Calculations on TiNi7 [#187] with PET-OMat-S (machine-learned potential) yield an elastic tensor component C44 of 59.79 GPa, a Poisson's ratio ν_H in the Hill approximation of 0.331, a longitudinal wave velocity of the polycrystalline aggregate of 5.864 km s⁻¹, a polycrystalline transverse sound velocity of 2.949 km s⁻¹ and a Θ_D (elastic) of 439.9 K.
When TiAl2 (Cmmm) at ambient pressure is measured, the volume is 16.09 Å³/atom (diffraction). Calculations on TiAl2 [Cmmm] (at 3 GPa) with CHGNet 0.3.0 (machine-learned potential) yield a mean atomic volume of 15.5 Å3/atom.
With r²SCAN+D3(BJ), we obtain for 1T-platinum disulphide a bulk elastic modulus of 51 GPa.
Calculations on Cu2In2S3Te [#5] (external pressure of 3 GPa) with hybrid DFT (HSE06) yield a computed energy gap of 1.28 eV.
With mBEEF, we obtain for Rb2AgHoF6 [#124] a maximum local spin moment of 3.815 μ_B.
With DFT (r2SCAN), we obtain for CaLaLiIn [#216] a unit-cell parameter a of 7.795 angstrom, a crystal density of 4.218 g/cc and an avg. NN distance r_NN of 3.375 angstrom.
With r²SCAN+rVV10, we obtain for SbSe2 [#205] (remark: doubtful: it includes the strain energy of another functional's geometry) a ΔE relative to C2/m of 226.3 meV/atom.
Calculations on RbKLiAs [#11] with PET-OMat-S (machine-learned potential) yield a shear modulus (VRH average) of 7.53 GPa, a Hill-averaged Young's modulus of 19.28 GPa, a Poisson's ratio ν_H in the Hill approximation of 0.280, a longitudinal wave velocity of the polycrystalline aggregate of 3.080 km s⁻¹, a polycrystalline transverse sound velocity of 1.702 km s⁻¹ and a Θ_D (elastic) of 176.1 K.
With PET-MAD-S 1.6 (machine-learned potential), we obtain for Sn2HgSeTe2 [#44] a mean atomic volume of 29.6 Å3/atom.
With HSE06+D3, we obtain for CH4 (methane) [#217] a computed lowest direct bandgap of 9.451 eV.
Calculations on TiAu4 [#62] (under biaxial strain of -0.75% in the (001) plane) with DFT (r2SCAN) yield a mean atomic volume of 16.9 Å3/atom.
With WC, we obtain for CsFeF6 [#148] (remark: doubtful) an electron effective mass m* of 5.40 m_0.
Calculations on Pb2Cd2SSe3 [#8] with hybrid DFT (HSE06) yield a computed lowest direct bandgap of 1.378 eV.
Calculations on WRh2Al [#123] (under biaxial strain of +2% in the (100) plane) with DFT-LDA yield a mean atomic volume of 13.9 Å3/atom.
With hybrid DFT (HSE06), we obtain for Pb2ZrO2Se2 [#139] (under uniaxial strain of +3% in the [110] direction) a computed lowest direct bandgap of 2.192 eV, a hole conductivity effective mass (directional harmonic mean) of 0.267 m_0, an elastic strain energy of 11.71 meV/atom and a tension-positive uniaxial stress of 5.993 GPa.
With vdW-DF, we obtain for Bi2Te3-type indium sesquitelluride a density of electronic states g(E) within roughly 0.2 eV on either side of the Fermi level of 0.341 states/eV per atom.
With r²SCAN+D3(BJ), we obtain for NbV2Se4Te2 [#156] (keeping the NbMo2Se4Te2 lattice) a magnetic moment per atom of 0.13 μB per atom.
With GAM, we obtain for Hg4ZnSeTe4 [#160] (under uniaxial strain of +1% in the [0001] direction) a tension-positive uniaxial stress of 0.451 GPa.
With DFT (r2SCAN), we obtain for Pd3In4 [#12] a crystal density of 8.905 g/cc, an avg. NN distance r_NN of 2.729 angstrom, a unit-cell parameter a of 12.91 angstrom, a lattice parameter b of 4.284 angstrom, a c of 5.443 angstrom and a conventional unit-cell parameter β of 105.4 °.
In experiments on unstrained Ga2S3 (Cc), the volume is 21.34 Å³/atom (294 K, diffraction). With DFT (PBEsol), we obtain for monoclinic digallium trisulfide [#9] (under biaxial strain of +3.6% in the (001) plane) a mean atomic volume of 22.9 Å3/atom.
With DFT (r2SCAN), we obtain for CrCu3 [Pm-3m] (remark: not the ground state) a mean atomic volume of 12.6 Å3/atom.
Calculations on Nb6FeBi2 [#189] (under biaxial strain of -1.5% in the (11-20) plane) with DFT (r2SCAN) yield a mean atomic volume of 18.7 Å3/atom.
With DFT (r2SCAN), we obtain for LuSiO [R-3m] a hole conductivity effective mass (directional harmonic mean) of 0.614 m_0.
Calculations on C4H6N4O3S2 [#2] (external pressure of 2 GPa) with DFT-LDA yield an electron effective mass m* of 2.66 m_0.
With rev-vdW-DF2, we obtain for La2GeI2 [R-3m] (remark: doubtful) a hole conductivity effective mass (directional harmonic mean) of 0.420 m_0.
With DFT (PBEsol), we obtain for Ba2CdP2 [#36] an enthalpy of formation of -0.91 eV per atom.
With r²SCAN0, we obtain for ZnPo [P63mc] a computed lowest direct bandgap of 1.455 eV.
With DFT (r2SCAN), we obtain for RuPtCuAl6 [P4mm] a crystal density of 5.723 g/cc, an avg. NN distance r_NN of 2.527 angstrom, a unit-cell parameter a of 4.283 angstrom, a c of 8.250 angstrom and an average distance from the Ru site to its 10 nearest neighbors of 2.577 angstrom.
Calculations on NbW4CrN6 [#187] (ferromagnetic) with DFT (PBEsol) yield a computed energy gap of 0.00 eV.
Calculations on Sc8AsP5Te2 [#71] with SevenNet-l3i5 (machine-learned potential) yield a mean atomic volume of 20.6 Å3/atom.
With DFT (PBEsol), we obtain for GeSi6C6Sn [#160] a mean atomic volume of 12.2 Å3/atom.
Calculations on Au3Sn [#225] with DFT (r2SCAN) yield a crystal density of 15.23 g/cc, an avg. NN distance r_NN of 2.929 angstrom, a unit-cell parameter a of 6.764 angstrom and an average distance from the Au site to its 8 nearest neighbors of 2.929 angstrom.